Calculated properties

At the PBEsol level, monoclinic Zr2Cu (C2/m) (-3.6% biaxial strain in the (010) plane) shows a volume of 18.3 Å³/atom. Experimentally, unstrained Zr2Cu (I4/mmm) has a volume of 19.33 Å³/atom (diffraction). According to PBE, Ir has a volume of 14.5 Å³/atom. Experimentally, it has a volume of 14.15 Å³/atom (diffraction). According to PBE, rhombohedral Nb2LiNaO6 (R3) (+0.5% biaxial strain in the (0001) plane) has a volume of 11.8 Å³/atom. According to EAM (force field), rhombohedral Al2Ni5Pt (R-3m) (at 2 GPa) has a volume of 12.2 Å³/atom. At the PBEsol level, Na3As-type Na3Sb (+3% uniaxial strain along [1-100]) shows a volume of 29.2 Å³/atom. When unstrained Na3Sb (P63/mmc) is measured, the volume is 29.48 Å³/atom (diffraction). According to LDA, tetragonal Ti2AlLiO6 (P4/mmm) has a volume of 10.6 Å³/atom. At the PBE level, orthorhombic InNi2Sb (Pmn2_1) (+1.5% uniaxial strain along [010]) shows a volume of 17.0 Å³/atom. According to rSCAN, Mo (+1.6% biaxial strain in the (001) plane) has a volume of 16.0 Å³/atom. As measured, unstrained Mo (Im-3m) has a volume of 15.59 Å³/atom (diffraction).